DFT results

compound & symmetry & case & experiment & theory & result \\
\hline
Al$_{4}$PAs$_{2}$Sb & Amm2 & - & - & DFT-PBEsol & volumetric mass density 3.594 g/cc; mean nearest-neighbour distance 2.442 Å; a-axis lattice constant 4.062 Å; lattice parameter b 8.133 Å; c 11.48 Å; average distance from the Al site to its 4 nearest neighbors 2.490 Å \\
tricalcium tungstate & R-3 & +1% (0001) biaxial strain & unstrained Ca3WO6 (P21/c): volume = 12.91 Å³/atom (diffraction) & DFT-r2SCAN & volume 14 Å^3/atom \\
Al$_{3}$Au & Pm-3m & - & - & DFT (LDA) & near-Fermi-level density of states (DOS, window half-width ≈ 0.2 eV) 0.355 states/eV per atom; avg. Fermi velocity v$_{F}$ 12.59 10⁵ m/s \\
AuCu2Bi3 & P-3m1 & - & - & DFT-PBE & volume 24 Å^3/atom \\
CrSBr & - & sheet, +2.4% uniaxial strain in its plane, at right angles to a shortest lattice vector & - & DFT-r2SCAN & a-axis lattice constant 3.525 Å; lattice parameter b 4.866 Å; mean nearest-neighbour distance 2.427 Å; thickness t measured between outermost atomic centres 5.580 Å; smallest first-neighbour distance of chromium 2.385 Å; longest Cr bond length in the first coordination shell 2.510 Å \\
Ta$_{2}$TiC$_{3}$ & P-3m1 & ε_[0001] = +3%, uniaxial & - & DFT-PBEsol & near-Fermi-level density of states (DOS, window half-width ≈ 0.2 eV) 0.316 states/eV per atom; elastic strain energy 13.46 meV atom⁻¹; stress along the uniaxial loading direction (positive for tension) 13.25 GPa \\
SnGe3Se3Te & Pm & -3% biaxial strain in the (001) plane & - & rev-vdW-DF2 & volume 25 Å^3/atom \\
scandium dodecaboride & Fm-3m & - & - & RPBE & near-Fermi-level density of states (DOS, window half-width ≈ 0.4 eV) 0.081 states/eV per atom \\
Ru3IrO8 & Cmmm & - & - & MACE-MPA-0 (machine-learned potential) & lowest optical phonon frequency at Γ (imaginary shown as negative) 142.7 1/cm \\
WMoTe$_{4}$ & Cm & +2% (100) biaxial strain & - & rev-vdW-DF2 & a-axis lattice constant 14.06 Å; lattice parameter b 3.627 Å; c 6.284 Å; volumetric mass density 8.281 g/cc; mean nearest-neighbour distance 2.753 Å; smallest first-neighbour distance of tungsten 2.750 Å \\
PdHgPb$_{4}$ & I422 & - & - & DFT-PBE & near-Fermi-level density of states (DOS, window half-width ≈ 0.2 eV) 0.417 states/eV per atom \\
InBAsP & Pmm2 & - & - & DFT-PBE & compression modulus 80 GPa \\